According to r²SCAN+rVV10, SnMgK2S4 (space group I-4, tetragonal) has a net magnetization of 0.00 μ_B/atom.

At the HSE06 hybrid DFT level, BaSiO3 (space group P-1) shows a calculated band gap Eg of 5.94 eV.

According to r2SCAN meta-GGA, a (110)-oriented CsCl-type RhY surface has a r2SCAN energy change on adsorption of H2 without dissociation of -0.10 eV.

At the DFT (PBEsol) level, a (041)-oriented CuHf2Si4 surface (space group Cmcm, orthorhombic) shows a surface energy of 1.95 J m-2.

At the r2SCAN meta-GGA level, marcasite-type iron diphosphide shows a B0 of 188 GPa.

At the r²SCAN+rVV10 level, a (111)-oriented Sc2SbS surface (space group Pnma, orthorhombic) shows a work function of 2.98 eV.

At the r2SCAN meta-GGA level, a (112)-oriented scheelite-type lanthanum arsenate surface shows a surface energy of 0.89 J m-2.

At the r²SCAN+rVV10 level, the (10-14) surface of RbInO2 (space group R-3m) shows an ionization potential (IP) of 4.18 eV.

According to r²SCAN+rVV10, a (210)-oriented cadmium diarsenide surface (space group P2_1/c, monoclinic) has a surface energy of 0.53 J m-2.

According to r²SCAN+D4, SbTeSe4 (space group P2/m) has an E_exfol of 18.4 meV/Å².

According to r2SCAN meta-GGA, Al3Ga2O8 (space group C2/m, monoclinic) has a ΔEf of -2.62 eV per atom.

At the r²SCAN+rVV10 level, a (203)-oriented AlKSb4 surface (space group Pnma, orthorhombic) (remark: may be polar) shows a surface energy of 0.58 J m-2.

According to r2SCAN meta-GGA, TiLi2Cs2O4 (space group P-1, triclinic) has a G of 19 GPa and a Young modulus of 49 GPa.

At the RPBE level, Ti2Ta4Al7 (space group R-3m) (compare: mixture) shows a RPBE equilibrium volume of 16.75 A^3/atom, a RPBE formation energy of -0.293 eV per atom and a highest RPBE on-site magnetic moment of 0.11 μB.

At the r2SCAN meta-GGA level, VBi17Y6O36 (space group P1, triclinic) (NM calculation) shows a calculated smallest valence-to-conduction band separation at the same k-point of 0.87 eV.

According to r²SCAN+rVV10, In2Ag2GeSe6 (space group Cc, monoclinic) has a calculated band gap Eg of 0.77 eV. Experimentally, In2Ag2GeSe6 (Cc) has a band gap of 1.62 eV (100 K, optical absorption edge).

According to r2SCAN meta-GGA, the (11-28) surface of PrZnGe (space group P63/mmc) has a surface energy of 1.19 J m-2.

According to r2SCAN meta-GGA, a (010)-oriented AlScY surface (space group Cmcm, orthorhombic) has a surface energy of 1.19 J m-2.

According to HSE06 hybrid DFT, InNa3O3 (space group P-1, triclinic) has a calculated band gap Eg of 3.05 eV.

At the r2SCAN meta-GGA level, Sc2OsPt (space group Fm-3m) shows a calculated density of 11.70 g cm⁻³, an energy relative to the most stable decomposition products of 44 meV/atom, a cohesive energy of 6.38 eV per atom and a D(EF) of 0.21 per eV per atom.

At the HSE06 hybrid DFT level, VMn2O5 (space group Pnma, orthorhombic) shows a ΔEf of -2.17 eV per atom.

At the HSE06 hybrid DFT level, Tb2GaTe (space group Cmcm) (remark: 4f levels left out) shows a calculated band gap Eg of 0.00 eV.

According to r²SCAN+rVV10, a (110)-oriented ErTl2Cl5 surface (space group Pnma, orthorhombic) has a surface energy of 0.29 J m-2.

At the r²SCAN+rVV10 level, a (001)-oriented In2AgAsTe2 surface (space group I-4m2, tetragonal) shows an electron affinity at the semilocal level of 4.73 eV and an ionisation potential from a semi-local functional of 4.85 eV.

According to r2SCAN meta-GGA, AlLuSi (space group Cmcm, orthorhombic) has an average volume per atom of 18.4 A^3/atom.

At the r2SCAN meta-GGA level, a (130)-oriented Zr3SiN surface (space group Cmcm, orthorhombic) (remark: on (130), next to Zr) shows a r2SCAN E_act for H2O_ads dissociation of 0.29 eV, a r²SCAN co-adsorption energy of adjacent H2O fragments of -2.62 eV and a r2SCAN TS energy for H2O dissociation relative to the gas-phase molecule and clean surface of -0.617 eV.

At the r2SCAN meta-GGA level, the (110) surface of CuBe2GaS4 (space group I-4) shows a surface energy of 1.11 J m-2.

According to r2SCAN meta-GGA, PrRbB12 (space group Fm-3m, cubic) has an average volume per atom of 10.6 A^3/atom.

According to r2SCAN meta-GGA, a (01-12)-oriented AgPt4 surface (space group R-3m, rhombohedral) has a work function of 5.27 eV.

At the HSEsol level, Cd16Zn16TeSe31 (space group Imm2) shows a calculated band gap Eg of 1.72 eV.

According to HSE06 with spin-orbit coupling, Sr2BaO3 (space group P-3m1, trigonal) has a HSE06 band-gap energy (SOC included) of 4.08 eV, a HSE06 valence-band split-off gap Δso of 0.182 eV, a valence-band-edge spin splitting calculated with HSE06 of 0.000 meV, a HSE06 k-linear spin-splitting coefficient at the VBM of 0.00 eV Å, a Rashba contribution to the spin texture at the valence band edge (HSE06) of 0.00 % and a HSE06 spin-splitting energy ΔE at the CBM of 0.000 meV.

According to r²SCAN+rVV10, BaTaO3 (space group Pm-3m) has a ΔEf of -3.22 eV per atom.